First-principles data

Task: estimate the PBEsol result for rhombohedral NaSbSe2 [No. 166] (remark: doubtful).
Answer: mean lattice thermal conductivity at 300 K 1.510 W/(m K) and lattice thermal conductivity across the c axis at 300 K 1.724 W/(m K)

Q: What does rVV10 give for ScYIr4 [F-43m]?
A: The computed band gap is 0.00 eV.

Q: What does PBEsol give for hexagonal LiIrNb [No. 189]?
A: The volume is 14.5 Å³ per atom.

Q: What does HISS give for Al5P3AsSb [R3m]?
A: The computed band gap is 0.89 eV.

Task: estimate the r²SCAN+rVV10 result for cubic Co4CuTa [No. 216].
Answer: formation energy -0.02 eV per atom

Q: What does optB88-vdW give for tetragonal ordered GaTe0.5Se0.5 [No. 99]?
A: The density of states within about 0.2 eV of the Fermi level is 0.388 states/eV per atom, the mean Fermi velocity is 8.667 10⁵ m/s, the shear modulus (Hill average) is 16.69 GPa, the Young's modulus (Hill average) is 43.86 GPa, the elastic constant C11 is 96.01 GPa and the elastic constant C12 is 30.29 GPa.

Task: estimate the PET-OMat-S (machine-learned potential) result for trigonal SrGeV2O8 [No. 147].
Answer: volume 14.8 Å³ per atom

Q: What does PBEsol give for tetragonal ordered AgBr0.2I0.8 [No. 139]?
A: The volume is 26.1 Å³ per atom.

Task: estimate the r2SCAN result for tetragonal ZnPb3S4 [No. 123].
Answer: hole mass (harmonic mean over directions) 0.167 m_e

Task: estimate the HSE06 result for OsSbS [P21/c].
Answer: computed smallest direct gap 2.055 eV
As measured, it has a band gap of 1.2 eV (powder, 300 K, handbook value).

Task: estimate the PBEsol result for B2 ZrCo [Pm-3m] (remark: not the ground state).
Answer: volume 15.5 Å³ per atom
Experiment gives it a volume of 16.09 Å³/atom (diffraction).

Q: What does HSE06 give for tetragonal Ti2BaNaO6 [No. 123]?
A: The lowest optical phonon at the zone centre (negative if imaginary) is -143.5 cm⁻¹.

Q: What does SevenNet-0 (machine-learned potential) give for monoclinic Ga3PAsSb [No. 8]?
A: The shear modulus (Hill average) is 21.55 GPa, the Young's modulus (Hill average) is 56.84 GPa, the Poisson's ratio (Hill average) is 0.319, the Vickers hardness (empirical estimate) is 3.254 GPa, the longitudinal speed of sound in a polycrystal is 4.044 km/s and the transverse speed of sound in a polycrystal is 2.086 km/s.

Task: estimate the vdW-DF3-opt2 result for rhombohedral ordered ZnS0.75Te0.25 [No. 160] (-1.5% uniaxial strain along [0001]).
Answer: volume 21.4 Å³ per atom

Q: What does r2SCAN give for FrCsAt2 [P4/mmm] (+0.8% biaxial strain in the (001) plane)?
A: The volume is 54.6 Å³ per atom.

Task: estimate the PET-MAD-S 1.6 (machine-learned potential) result for tetragonal Ti5NbC3N3 [No. 99] (remark: without LO-TO splitting).
Answer: highest zone-center phonon frequency 623 cm⁻¹

Task: estimate the r²SCAN+rVV10 result for monoclinic AlYI4 [No. 12] (on the lattice of YGaI4).
Answer: mean distance to the nearest neighbour 3.039 Å and mean distance from the Al site to its 6 nearest neighbours 3.210 Å

Q: What does optB88-vdW give for Sn3S2Se2Te2 [P3m1]?
A: The density of states within about 0.2 eV of the Fermi level is 0.318 states/eV per atom.

Q: What does r2SCAN give for trigonal W3V2TaC3 [No. 156]?
A: The resistivity at 300 K is 17.4 μΩ cm.

Task: estimate the r²SCAN+D3(BJ) result for alpha-O [C2/m] (at 1.5 GPa).
Answer: lowest optical phonon at the zone centre (negative if imaginary) 26.52 cm⁻¹

Q: What does HSE06 give for orthorhombic AlRu3NbTi [No. 38]?
A: The volume is 14.4 Å³ per atom.

Q: What does r2SCAN give for Ni5Al3 [Im-3m] (remark: without LO-TO splitting)?
A: The highest zone-center phonon frequency is 385 cm⁻¹.

Q: What does MACE-MPA-0 (machine-learned potential) give for rhombohedral ordered Rb0.8Li0.2I [No. 166]?
A: The lowest optical phonon at the zone centre (negative if imaginary) is -86.60 cm⁻¹.

Q: What does r2SCAN give for Ru5Ge [P-3m1]?
A: The lowest optical phonon at the zone centre (negative if imaginary) is -113.4 cm⁻¹.